half-Heusler ZrIrAs (space group F-43m)
functional: PBEsol
volume: 18.8 A^3/atom

zinc-blende SrO (space group F-43m)
functional: AM05
volume: 21.4 A^3/atom
measured: SrO (Fm-3m): volume = 17.19 Å³/atom (298 K, diffraction)